| formula | symmetry | system | method | remark | result | lab value |
|---|---|---|---|---|---|---|
| La2AuZnSi2 | #187 | - | OFR2 | - | density of states within about 0.2 eV of the Fermi energy 0.798 states/eV per atom | - |
| Cu2SnSTeSe | P21 | - | LDA | - | cell volume per atom 23 A^3/atom | - |
| LiNaAg2I4 | #121 | - | evGW0@r2SCAN | - | theoretical bandgap 4.4 eV | - |
| LiBeAs | #194 | - | AM05 | - | theoretical bandgap 1.3 eV | - |
| NaAgTe | #129 | - | r2SCAN | - | formation enthalpy -0.7 eV per atom | - |
| BaSrAsI | #160 | - | r2SCAN+SOC | - | formation enthalpy -1.8 eV per atom | - |
| B7P2N3Sb2 | R3m | - | r2SCAN | - | theoretical density 4.587 g/cm^3; mean NN distance 1.771 Å; lattice parameter a 3.129 Å; cell length c 54.21 Å; mean distance between the nitrogen site and the 4 closest atoms 1.790 Å | - |
| RbInAsH | #156 | - | optPBE-vdW | - | cell volume per atom 27 A^3/atom | - |
| zinc blende ZnO | - | - | GW (G0W0 from PBE) | - | theoretical smallest direct gap 1.797 eV | band gap 3.27 eV (zinc blende) |
| SnSi2Ge | #8 | - | HSE06 | - | theoretical bandgap 0.7 eV | - |
| CuCo2Ni2 | #12 | - | r2SCAN | - | cell volume per atom 11 A^3/atom | - |
| NiCu4 | #87 | - | PET-OMat-S (machine-learned potential) | - | cell volume per atom 12 A^3/atom | - |
| tetragonal platinum monosulfide | - | pressurized to 3 GPa | PBEsol | without LO-TO splitting | maximum zone-center phonon frequency (no LO-TO splitting) 488 cm-1 | - |
| HfPtSe3Te | P3m1 | - | LDA (VWN) | - | theoretical bandgap 0.0 eV | - |
| HfV4Se10 | #164 | - | r2SCAN | - | density of states within about 0.4 eV of the Fermi energy 0.541 states/eV per atom; spin polarization ratio near the Fermi energy 78.05 %; max. atomic spin moment m_s 1.379 Bohr magnetons | - |
| KLuTe2 | #166 | - | SevenNet-l3i5 (machine-learned potential) | - | shear modulus (VRH average) 14.77 GPa; VRH-averaged elastic modulus E 37.65 GPa; elastic stiffness constant C11 54.26 GPa; elastic stiffness constant C12 18.50 GPa; elastic stiffness constant C13 17.14 GPa; elastic stiffness constant C33 39.71 GPa | - |
| BaLaPd2Sb2 | #164 | - | WC | - | formation enthalpy -1.0 eV per atom | - |
| As4SeS3Br4 | #8 | - | HSE06+D3 | doubtful: the cell and its end members may not have kept one structure | mixing enthalpy with respect to P21/m AsSeBr and P21/m AsSBr -12.42 meV per atom | - |
| MgZn2Se3 | Pmn21 | - | DD-PBE0 | - | theoretical bandgap 2.8 eV | - |
| monoclinic AlNbO4 | C2/m | - | PBEsol | - | lowest ω_opt(Γ) (< 0 if imaginary) 120.2 cm-1; ε_∞ (isotropic average) 4.192; directionally averaged long-wavelength refractive index 2.047 | - |
| rutile stannic oxide | #136 | (100) in-plane biaxial strain of +2% | LDA | - | theoretical smallest direct gap 0.504 eV | unstrained SnO2 (rutile, P42/mnm): band gap 3.5 eV |
| Lu3InS | #221 | - | PET-MAD-S 1.6 (machine-learned potential) | - | polycrystalline longitudinal sound velocity 3.986 km/s; transverse elastic wave velocity in the polycrystal 2.203 km/s; Debye temperature from elastic constants 250.1 K | - |
| FeRhSi2 | #123 | - | HSE06 | - | lowest ω_opt(Γ) (< 0 if imaginary) 93.77 cm-1 | - |
| scheelite-type lutetium orthovanadate | - | - | HSE12s | - | theoretical bandgap 4.8 eV | LuVO4 (I41/amd): band gap 3.87 eV (luminescence excitation spectra) |
| CaCu2C2 | #70 | - | PBEsol | - | density of states within about 0.2 eV of the Fermi energy 0.504 states/eV per atom | - |
| calcium peroxide | #15 | (001) in-plane biaxial strain of -4.5% | PBEsol | without LO-TO splitting | maximum zone-center phonon frequency (no LO-TO splitting) 910 cm-1 | - |
| CaYC4 | #65 | +2% uniaxial deformation along [001] | LDA | - | theoretical bandgap 0.0 eV | - |
| D03 Fe3Ga | - | - | r2SCAN+rVV10 | - | total magnetic moment per atom 1.9 Bohr magnetons per atom | - |
| Ti4RuPd | #123 | - | HSE06 | without LO-TO splitting | maximum zone-center phonon frequency (no LO-TO splitting) 341 cm-1 | - |
| HfZr2Cu | #123 | (001) in-plane biaxial strain of +1.6% | HSE06 | - | lowest ω_opt(Γ) (< 0 if imaginary) 98.04 cm-1 | - |
| La3FeSb | #99 | - | OFR2 | - | density of states within about 0.2 eV of the Fermi energy 0.812 states/eV per atom | - |
| ZnAlPTe | #160 | - | r2SCAN | - | theoretical density 4.321 g/cm^3; mean NN distance 2.424 Å; lattice parameter a 4.057 Å; cell length c 20.30 Å; mean distance between the phosphorus site and the 4 closest atoms 2.407 Å | - |